[MACE-MPA-0 (machine-learned potential)] AuSrS2 in C2/m, No. 12: formation energy = -1.06 eV/atom
[DFT (PBEsol)] Be3Hg2S4Se in I-4m2, No. 119: mean electron effective mass = 0.18 m_e
[r2SCAN meta-GGA] InCuAuNi in P4222, No. 93: volume = 14.8 Å³/atom
[HSE06 hybrid DFT] AgAl2S4 in P-42m, +1.5% biaxial strain in the (001) plane: density of states within about 0.2 eV of the Fermi level = 0.532 states/eV per atom, energy relative to the unstrained cell = 2.821 meV/atom, mean in-plane stress, positive in tension = 1.222 GPa
[PET-OMat-S (machine-learned potential)] Ni3Ag3Sn2 in P4mm, -1.2% biaxial strain in the (001) plane (remark: doubtful: it relaxed to a cell whose proportions differ from the given one's by over 8%): energy relative to the unstrained cell = 0.858 meV/atom, mean in-plane stress, positive in tension = -0.793 GPa
[r2SCAN meta-GGA] InNi8Ca3 in R3m, No. 160, at a pressure of 5 GPa: lattice constant a = 4.910 Å, lattice constant c = 24.19 Å, density = 6.950 g/cm³, mean distance to the nearest neighbour = 2.573 Å, shortest distance from Ni to its first shell of neighbours = 2.415 Å, longest distance from Ni to its first shell of neighbours = 2.495 Å
[SCAN+rVV10] Al2SiO5 in Cmcm, on the lattice of Al2TiO5: mean electron effective mass = 0.38 m_e
[r2SCAN+rVV10] SnPb2S3 in Amm2, No. 38: longest distance from Sn to its first shell of neighbours = 2.532 Å
[HSE06 hybrid DFT] fluorite AmO2, (001) plane strained biaxially by +2.25%: volume = 13.2 Å³/atom; vs expt.: unstrained AmO2 (Fm-3m): volume 12.95 Å³/atom (diffraction)
[DFT (PBEsol)] Co3IrY2 in R-3m, No. 166 (remark: doubtful: it relaxed to a cell whose proportions differ from the given one's by over 8%): formation energy = -0.38 eV/atom
[PET-OMat-S (machine-learned potential)] PdIrFe4Si2 in P-4m2, No. 115: elastic constant C44 = 81.61 GPa, Poisson's ratio (Hill average) = 0.360, longitudinal speed of sound in a polycrystal = 5.258 km/s, transverse speed of sound in a polycrystal = 2.458 km/s, elastic Debye temperature = 354.9 K
[SevenNet-0 (machine-learned potential)] Sr6CTeCl6 in P4/mmm, No. 123: formation energy = -1.84 eV/atom